DFT results

## NbCrO4 (Imm2)
DFT (PBE) results
V/N: 17.8 Å³/atom

## Ga5NiHf4 (P4/m)
DFT (PBE) results
net magnetization: 0.00 μ_B/atom

## AlGaO3, 2D sheet
DFT (PBEsol) results
lowest q = 0 optical phonon frequency ν_opt (minus sign if imaginary): 60.67 cm⁻¹

## Al2Ni2Gd5 (Pbam)
PBE+U results
largest on-site spin moment: 7.020 μB

## MoAs (P63/mmc)
DFT (PBE) results
DOS within ~0.2 eV of E_F: 0.537 states/eV per atom
average Fermi velocity: 5.000 10⁵ m/s

## NbScLi4N4 (P2/m), [100] axis strained uniaxially by -1%
DFT (PBE) results
hole effective mass (harmonic mean over directions): 0.475 m₀

## AlInPSb (R3m)
r2SCAN meta-GGA results
DOS within ~0.2 eV of E_F: 0.028 states/eV per atom

## GeSi3 (Fmm2), [001] axis strained uniaxially by -0.5%
DFT (PBEsol) results
unit cell dimension a: 3.887 Å
b lattice parameter: 9.476 Å
c: 9.518 Å
ρ: 2.972 g cm⁻³
average distance from each atom to its closest neighbor: 2.364 Å
shortest center-to-vertex distance in the Ge coordination polyhedron: 2.385 Å

## Ag3BrI2 (P-3m1)
MACE-MPA-0 (machine-learned potential) results
G_H: 8.65 GPa
modulus of elasticity (Hill average): 24.03 GPa
C11: 48.35 GPa
C12: 30.66 GPa
C13: 29.74 GPa
C33: 47.23 GPa

## TiZrMn2O6 (R3)
DFT (PBE) results
remark: not the ground state
ρ: 4.894 g cm⁻³
average distance from each atom to its closest neighbor: 2.004 Å
unit cell dimension a: 5.316 Å
c: 14.35 Å
average of the 6 shortest interatomic distances from the Mn site: 2.209 Å

## Mn2FeAgO6 (R3)
SevenNet-l3i5 (machine-learned potential) results
lowest q = 0 optical phonon frequency ν_opt (minus sign if imaginary): 89.59 cm⁻¹

## w-BN, +2.4% biaxial (0001) strain at constant perpendicular cell length
PET-OMAD-S (machine-learned potential) results
strain-induced change in total energy: 20.62 meV atom⁻¹
mean in-plane normal stress in the tension-positive convention: 22.05 GPa

## Sn2TiSiO8 (P3m1)
DFT (PBEsol) results
calculated E_g (direct): 3.043 eV

## MgCdIn4O8 (F-43m), on the lattice of MgCdGa4O8
DFT (PBE) results
average electron effective mass: 0.26 m₀

## GaInN2 (R-3m)
DFT (PBEsol) results
calculated bandgap: 0.51 eV
measured: In0.5Ga0.5N (alloy, wurtzite, P63mc): band gap = 1.75 eV (film, 295 K, optical absorption)

## Sc2InGaO6 (P-6m2)
r2SCAN meta-GGA results
average electron effective mass: 0.43 m₀

## V3CoBaO10 (P-1)
PBE+U results
net magnetization: 0.00 μ_B/atom

## NiPdFe2B2 (Fmm2)
DFT (PBE) results
ρ: 8.379 g cm⁻³
average distance from each atom to its closest neighbor: 2.197 Å
unit cell dimension a: 4.373 Å
b lattice parameter: 7.300 Å
c: 7.410 Å
average of the 15 shortest interatomic distances from the Pd site: 2.571 Å

## alpha-Fe, [001] axis strained by -3.6%, remaining dimensions unchanged
DFT (PBEsol) results
net magnetization: 2.05 μ_B/atom
measured: unstrained Fe (Im-3m): saturation moment per atom = 2.22 μB (ground state)

## VMo2N3 (P-6m2)
MACE-MPA-0 (machine-learned potential) results
V/N: 9.6 Å³/atom

## TiTa7 (P2/m)
SevenNet-0 (machine-learned potential) results
G_H: 10.14 GPa
modulus of elasticity (Hill average): 29.85 GPa
Poisson's ratio ν_H in the Hill approximation: 0.473
longitudinal sound velocity v_l (polycrystalline): 3.603 km s⁻¹
aggregate shear-wave velocity V_S: 0.821 km s⁻¹
elastic-constant Debye temperature T_D: 106.3 K

## B2 CuTi (Pm-3m), initially CsCl-type
r2SCAN meta-GGA results
net magnetization: 0.49 μ_B/atom

## Ti2Se3Te (P3m1)
DFT-LDA results
calculated bandgap: 0.00 eV

## δ-AuSn (P63/mmc), +2% uniaxial strain along [1-100]
PET-OMAD-S (machine-learned potential) results
V/N: 22.6 Å³/atom
measured: unstrained AuSn (P63/mmc): volume = 22.35 Å³/atom (diffraction)

## Zr6CP5 (C2/m)
DFT (PBEsol) results
V/N: 17.2 Å³/atom

## ZnMg2O3 (P-3m1), [0001] axis strained uniaxially by -0.5%
GW (G0W0 from PBE) results
calculated bandgap: 5.09 eV

## SiO2 (I4/mcm)
HSE06@PBE results
calculated E_g (direct): 7.208 eV
measured: SiO2 (P42/mnm): optical gap = 8.75 eV (single crystal, 290 K, optical absorption threshold)

## TiHf2ZrS8 (C222), [001] axis strained by +3%, remaining dimensions unchanged
DFT-LDA results
strain-induced change in total energy: 9.799 meV atom⁻¹
applied uniaxial stress (σ > 0 for tension): 4.926 GPa

## Li2PdS2 (Immm)
DFT (PBEsol) results
average electron effective mass: 0.38 m₀

## Y3Si2Br (P-3m1)
DFT-LDA results
remark: doubtful: it includes the strain energy of another functional's geometry
E_form: -1.03 eV/atom

## Sn4S6TeSe (Pm)
PET-MAD-S 1.6 (machine-learned potential) results
remark: doubtful: it includes the strain energy of another functional's geometry
E_form: -0.42 eV/atom

## PbSi5Ge6 (P3m1)
SevenNet-l3i5 (machine-learned potential) results
V/N: 23.6 Å³/atom